Computed values

crystal & functional & calculated E$_g$ [eV] & experiment \\
\hline
chalcopyrite CuBS$_2$ & hybrid DFT (HSE06) & 2.76 & band gap = 3.61 eV (powder, UV-Vis diffuse reflectance) \\